DFT (LDA) run on CoAg (space group P-6m2), -3% biaxial strain in the (11-20) plane finished: magnetic moment = 0.8 μB per atom
PBE+U run on monoclinic BaFe2Ga2O7 (space group #15) finished: magnetic moment = 0.0 μB per atom
DFT-r2SCAN run on cubic CoFe (space group #221), on the lattice of TiCo finished: magnetic moment = 2.5 μB per atom; vs expt.: unstrained CoFe (Pm-3m): saturation moment per atom 2.4 μB (nearly complete atomic order)
WC run on Mn2CoNi (space group Pmmm) finished: magnetic moment = 0.0 μB per atom
vdW-DF run on NaFeO2 (space group C2/m) finished: magnetic moment = 0.0 μB per atom; vs expt.: NaFeO2 (R-3m): saturation moment per atom 1.25 μB (in a saturating field, pulsed-field magnetization to 25 T)
DFT-r2SCAN run on monoclinic As2CuMnO7 (space group #5) finished: magnetic moment = 0.0 μB per atom
DFT-PBEsol run on B20 MnSi (space group P213), -1.2% uniaxial strain along [110] finished: magnetic moment = 0.5 μB per atom; vs expt.: unstrained MnSi (B20, P213): saturation moment per atom 0.2 μB (spontaneous moment per Mn; helimagnetic in zero field)
DFT-PBE run on orthorhombic O4TaTi (space group #31) finished: magnetic moment = 0.1 μB per atom
vdW-DF-cx run on trigonal S2Se8Sn3V2 (space group #156) finished: magnetic moment = 0.2 μB per atom
PBE+U run on hexagonal Mn2O9Sr3Zr (space group #194) finished: magnetic moment = 0.0 μB per atom
DFT-r2SCAN run on cubic iron monosilicide (FeSi) (space group #198), on the lattice of OsSi finished: magnetic moment = 0.9 μB per atom; vs expt.: unstrained FeSi (phase not stated): saturation moment per atom 0.1 μB (5 K, disordered alloy, per Fe atom, magnetisation measurements)
HSE03 run on hexagonal Mo3ReS8 (space group #187), +3% biaxial strain in the (0001) plane finished: magnetic moment = 0.1 μB per atom
PBE+U run on tetragonal CsF6K2Mn (space group #139) finished: magnetic moment = 0.4 μB per atom
DFT (LDA) run on cubic manganese telluride (MnTe) (space group #225) finished: magnetic moment = 2.0 μB per atom
DFT-PBEsol run on orthorhombic CoFe2Pd (space group #65) finished: magnetic moment = 1.9 μB per atom
rev-vdW-DF2 run on LiFeH4 (space group Cmmm) finished: magnetic moment = 0.3 μB per atom
rev-vdW-DF2 run on tetragonal O6RuSr2Ti (space group #87), +1.2% biaxial strain in the (001) plane finished: magnetic moment = 0.2 μB per atom
HSEsol run on hexagonal Mn2SeTe (space group #187) finished: magnetic moment = 0.0 μB per atom
DFT-PBE run on trigonal FeNi3Si2 (space group #164), at 12 GPa finished: magnetic moment = 0.1 μB per atom
DFT-PBEsol run on Li4TaCo3O8 (space group R-3m), -4.5% uniaxial strain along [0001], other dimensions held (remark: doubtful) finished: magnetic moment = 0.6 μB per atom
PBE+U run on Eu4ZrAl15 (space group R-3m) finished: magnetic moment = 0.0 μB per atom
optB86b-vdW run on tetragonal Fe2PdPt (space group #123), -2% biaxial strain in the (100) plane finished: magnetic moment = 1.6 μB per atom
WC run on orthorhombic Co2MoRu2Ta (space group #44) finished: magnetic moment = 0.1 μB per atom
DFT-PBE run on cubic CoFeO8Ti4 (space group #216) finished: magnetic moment = 0.3 μB per atom
DFT-r2SCAN run on VWS2Se2 (space group P-6m2) finished: magnetic moment = 0.2 μB per atom
DFT-r2SCAN run on tetragonal B2Fe5Si (space group #140) finished: magnetic moment = 1.4 μB per atom; vs expt.: net moment 1.13 μB/atom (at 5 K, from the magnetisation in 5 T, on a polycrystal)
DFT-PBEsol run on tetragonal Co3FePt4 (space group #115) finished: magnetic moment = 1.1 μB per atom
DFT-r2SCAN run on orthorhombic CCoMnSe (space group #31) finished: magnetic moment = 0.5 μB per atom
r2SCAN+rVV10 run on monoclinic PtTe4V (space group #10), at 4 GPa finished: magnetic moment = 0.3 μB per atom
PBE+U run on monoclinic Au2F8Mn (space group #14) finished: magnetic moment = 0.0 μB per atom
DFT-PBE run on rhombohedral As4Co10P (space group #166) finished: magnetic moment = 0.0 μB per atom
DFT (LDA) run on rhombohedral Cd4MnS5 (space group #160) finished: magnetic moment = 0.5 μB per atom